[PBEsol] rhombohedral NaUO₄ (space group R3̄m), +3.6% biaxial strain parallel to (0001): average volume per atom = 13.8 Å^3/atom; vs lab value: unstrained NaUO4 (R-3m): volume 13.28 Å³/atom (diffraction)